DFT results

crystal	symmetry	system	expt.	functional	remark	result
TiNb4	C2/m	-	-	r²SCAN	-	density of states within about 0.2 eV of the Fermi energy 1.347 states/eV per atom; isotropic shear modulus μ (Hill approximation) 35.09 GPa; modulus of elasticity (Hill average) 98.20 GPa; Poisson's ratio (Voigt–Reuss–Hill average) 0.399; v<sub>L</sub> (polycrystal) 5.168 km s⁻¹; transverse sound velocity v<sub>t</sub> of the polycrystalline aggregate 2.118 km s⁻¹
cesium cobalt trichloride	P6<sub>3</sub>/mmc	-	ordered moment 3.11 μB (single crystal, for Co, neutron diffraction)	r²SCAN	doubtful: the run may have ended in a false, metastable or unconverged electronic or spin state	density of states within about 0.2 eV of the Fermi energy 1.114 states/eV per atom; spin polarisation near the Fermi level -100 %; maximum local spin moment 2.596 Bohr magnetons
ReLi<sub>3</sub>H<sub>6</sub>	Fm-3m	-	-	r²SCAN	-	density of states within about 0.2 eV of the Fermi energy 0.313 states/eV per atom; spin polarisation near the Fermi level -100 %; maximum local spin moment 1.896 Bohr magnetons
AuZn	P4/mmm	lattice parameters set to TaAu values	-	GGA-PBEsol	-	density of states within about 0.2 eV of the Fermi energy 0.308 states/eV per atom; ⟨v<sub>F</sub>⟩ 11.46 10⁵ m/s; isotropic shear modulus μ (Hill approximation) 11.74 GPa; modulus of elasticity (Hill average) 33.53 GPa; C11 126.7 GPa; C12 63.41 GPa
Mo<sub>5</sub>Mn<sub>4</sub>Ti	P4/mmm	-	-	GGA-PBEsol	-	density of states within about 0.2 eV of the Fermi energy 1.409 states/eV per atom; spin polarisation near the Fermi level 18.01 %; isotropic shear modulus μ (Hill approximation) 47.24 GPa; modulus of elasticity (Hill average) 132.5 GPa; C11 287.1 GPa; C12 229.9 GPa
GeSnC	I4<sub>1</sub>md	-	-	TASK	-	density of states within about 0.2 eV of the Fermi energy 0.269 states/eV per atom
Rh<sub>8</sub>RuOs	P2/m	under biaxial strain of -3% in the (100) plane	-	r²SCAN	doubtful: the average over energy may be far from the value at the Fermi level itself, and can even change the other way	density of states within about 0.2 eV of the Fermi energy 1.080 states/eV per atom
Co<sub>2</sub>CuIO<sub>6</sub>	R3	-	-	r²SCAN	-	density of states within about 0.2 eV of the Fermi energy 0.437 states/eV per atom; spin polarisation near the Fermi level -96.74 %; maximum local spin moment 2.608 Bohr magnetons
Co<sub>3</sub>RhTi<sub>4</sub>	P4/mmm	lattice parameters set to Sc<sub>4</sub>RhCo<sub>3</sub> values	-	WC	-	density of states within about 0.2 eV of the Fermi energy 1.118 states/eV per atom; spin polarisation near the Fermi level 37.39 %; maximum local spin moment 1.167 Bohr magnetons
Rh<sub>7</sub>Si	Fm-3m	-	-	N12	-	density of states within about 0.2 eV of the Fermi energy 0.992 states/eV per atom; isotropic shear modulus μ (Hill approximation) 135.8 GPa; modulus of elasticity (Hill average) 348.4 GPa; C11 393.7 GPa; C12 205.3 GPa; C44 173.4 GPa
Al<sub>4</sub>Cu<sub>3</sub>Ir	P4/mmm	-	-	r²SCAN	-	density of states within about 0.2 eV of the Fermi energy 0.315 states/eV per atom
titanium(III) sulfide	R-3	[11-20] axis strained uniaxially by +3%	-	r²SCAN+D3(BJ)-ATM	-	density of states within about 0.2 eV of the Fermi energy 0.598 states/eV per atom; ΔE vs. the undeformed cell 6.838 meV/atom; applied uniaxial stress (σ > 0 for tension) 4.060 GPa
L21 GaCo<sub>2</sub>Fe	-	under biaxial strain of +1.6% in the (001) plane	-	r²SCAN+rVV10	-	density of states within about 0.2 eV of the Fermi energy 0.426 states/eV per atom; ⟨v<sub>F</sub>⟩ 4.651 10⁵ m/s; spin polarisation near the Fermi level -13.44 %; maximum local spin moment 2.927 Bohr magnetons
In<sub>3</sub>Ni<sub>2</sub>Co	P-3m1	-	-	MS1	-	density of states within about 0.2 eV of the Fermi energy 0.354 states/eV per atom; spin polarisation near the Fermi level -17.06 %; maximum local spin moment 1.573 Bohr magnetons
BaCuGa3	I4mm	+2.4% biaxial strain in the (001) plane	-	r²SCAN	-	density of states within about 0.2 eV of the Fermi energy 0.416 states/eV per atom; ΔE vs. the undeformed cell 6.204 meV/atom; average in-plane stress (tensile positive) 1.927 GPa
Au<sub>3</sub>Ti	Pmmn	-	-	HSE	-	density of states within about 0.2 eV of the Fermi energy 0.405 states/eV per atom
Al<sub>2</sub>Ir	Fm-3m	-	-	LDA (VWN)	-	density of states within about 0.2 eV of the Fermi energy 0.417 states/eV per atom; ⟨v<sub>F</sub>⟩ 8.478 10⁵ m/s
Li<sub>2</sub>Au<sub>2</sub>La	I4/mmm	under biaxial strain of -0.8% in the (001) plane	-	HSE	-	density of states within about 0.2 eV of the Fermi energy 0.424 states/eV per atom
Ni<sub>3</sub>CuV<sub>4</sub>	Fmm2	under biaxial strain of +1.5% in the (001) plane	-	DFT-LDA	-	density of states within about 0.2 eV of the Fermi energy 1.192 states/eV per atom
TaTi<sub>3</sub>C<sub>2</sub>N<sub>2</sub>	R-3m	under biaxial strain of +2.25% in the (10-10) plane	-	r²SCAN	-	density of states within about 0.2 eV of the Fermi energy 0.351 states/eV per atom
Sc<sub>2</sub>SbS	R-3m	lattice parameters set to Sc<sub>2</sub>BiS values	-	MGGAC	-	density of states within about 0.2 eV of the Fermi energy 0.450 states/eV per atom; ⟨v<sub>F</sub>⟩ 4.854 10⁵ m/s
Hf<sub>2</sub>S<sub>3</sub>	C2/m	-	-	SCAN	-	density of states within about 0.2 eV of the Fermi energy 0.397 states/eV per atom
Ga<sub>2</sub>Y<sub>6</sub>N	Fm-3m	-	-	revTPSS	-	density of states within about 0.2 eV of the Fermi energy 0.694 states/eV per atom
BaPtGe2	R-3m	on the lattice of BaNiGe2	-	optB88-vdW	-	density of states within about 0.2 eV of the Fermi energy 0.413 states/eV per atom; ⟨v<sub>F</sub>⟩ 6.257 10⁵ m/s
Zr<sub>4</sub>Mg<sub>5</sub>	I4/mmm	under biaxial strain of -1% in the (110) plane	-	r²SCAN+D3(BJ)	-	density of states within about 0.2 eV of the Fermi energy 0.610 states/eV per atom; ΔE vs. the undeformed cell 1.391 meV/atom; average in-plane stress (tensile positive) -0.997 GPa
AgTi	Pm-3m	-	-	r²SCAN	-	density of states within about 0.2 eV of the Fermi energy 0.740 states/eV per atom; ⟨v<sub>F</sub>⟩ 3.711 10⁵ m/s; spin polarisation near the Fermi level 7.44 %; maximum local spin moment 0.852 Bohr magnetons; total-energy difference E − E_P4/mmm -11.09 meV/atom
Ta2Nb7	C2/m	at 2 GPa	-	r²SCAN+SOC	-	density of states within about 0.2 eV of the Fermi energy 1.372 states/eV per atom
TiInF6	R-3m	-	-	optB88-vdW	-	density of states within about 0.2 eV of the Fermi energy 0.402 states/eV per atom; maximum local spin moment 0.000 Bohr magnetons
GeWSSe<sub>3</sub>	Pm	lattice parameters set to SnWSSe<sub>3</sub> values	-	HSE	-	density of states within about 0.2 eV of the Fermi energy 0.178 states/eV per atom
Pd7Sn3	C2/m	-	-	MN15-L	-	density of states within about 0.2 eV of the Fermi energy 0.374 states/eV per atom
SrC<sub>6</sub>	Pm-3m	lattice parameters set to SrB<sub>6</sub> values	-	r²SCAN	-	density of states within about 0.2 eV of the Fermi energy 0.378 states/eV per atom
GdH3	P63/mmc	+1% biaxial strain in the (0001) plane	-	GGA-PBEsol	-	density of states within about 0.2 eV of the Fermi energy 0.039 states/eV per atom; spin polarisation near the Fermi level 33.29 %; maximum local spin moment 6.800 Bohr magnetons; ΔE vs. the undeformed cell 1.302 meV/atom; average in-plane stress (tensile positive) 2.479 GPa